Mo2ReSnS8 in Pm
functional: r2SCAN+D3(BJ)
volume: 19.1 Å³ per atom

AuSn4InSb4 in P2, ε_[001] = -1.5%, uniaxial
functional: PET-OMat-S (machine-learned potential)
volume: 27.9 Å³ per atom

AsCl3 in R-3, at 6 GPa
functional: r2SCAN+D3(BJ)
volume: 21.9 Å³ per atom

Cu2AlGaO4 in P-6m2
functional: MACE-MPA-0 (machine-learned potential)
volume: 10.9 Å³ per atom

LaMnNP in P4/nmm, FM state
functional: r²SCAN
remark: doubtful
volume: 14.9 Å³ per atom

LaAgTiO4 in P4/nmm
functional: HSE
volume: 13.3 Å³ per atom
experiment: volume = 13.31 Å³/atom (diffraction)

CsVCl6 in R-3m
functional: MS-B86bl
volume: 37.9 Å³ per atom

CoIn2 in Fddd, external pressure of 10 GPa
functional: HSE
volume: 16.5 Å³ per atom
experiment: CoIn2 (Fddd) at ambient pressure: volume = 18.46 Å³/atom (diffraction)

ScInAl2N4 in P4/mmm
functional: SCAN+rVV10
volume: 10.3 Å³ per atom

C6H15N3O7 in P21
functional: PET-OMat-S+D3(BJ) (machine-learned potential)
volume: 8.6 Å³ per atom
experiment: volume = 8.83 Å³/atom (293 K, diffraction)

C12H14N4O2 in P21/c
functional: HSE06+D3
volume: 8.8 Å³ per atom
experiment: volume = 9.33 Å³/atom (288 K, diffraction)

V6GePb in Pm-3, at 6 GPa
functional: AM05
volume: 13.7 Å³ per atom

A15 V3Pd in Pm-3n, +1% uniaxial strain along [111]
functional: PET-OMAD-S (machine-learned potential)
volume: 13.4 Å³ per atom
experiment: unstrained V3Pd (Pm-3n): volume = 13.96 Å³/atom (diffraction)

C34H42N6NiS4 in P-1
functional: PET-OMAD-S+D3(BJ) (machine-learned potential)
volume: 9.6 Å³ per atom
experiment: volume = 10.96 Å³/atom (296 K, diffraction)

Ta2Re in I4/mmm
functional: DFT-LDA
volume: 16.1 Å³ per atom

InGa2AlSb4 in I-4
functional: MACE-MPA-0 (machine-learned potential)
volume: 31.3 Å³ per atom

Hf2CuCo3 in P63/mmc
functional: DFT-LDA
remark: doubtful
volume: 12.8 Å³ per atom

ZnTiN2 in I-42d
functional: DFT-LDA
volume: 11.5 Å³ per atom

TaCo in Pm-3m
functional: EAM (force field)
remark: not the ground state
volume: 14.1 Å³ per atom

ScBN2 in P21/m
functional: r2SCAN+D3(BJ)
volume: 9.8 Å³ per atom

ZrVCu2Ga4 in P4mm
functional: PET-OMat-S (machine-learned potential)
volume: 15.6 Å³ per atom

KBaP in F-43m, ε_biax = +2.4% in the (110) plane
functional: GGA-PBEsol
volume: 36.8 Å³ per atom

Ge2Sn3S6Se4 in P3m1
functional: rev-vdW-DF2
volume: 23.0 Å³ per atom

CdMg2ZnTe4 in Pmm2
functional: GGA-PBEsol
volume: 32.0 Å³ per atom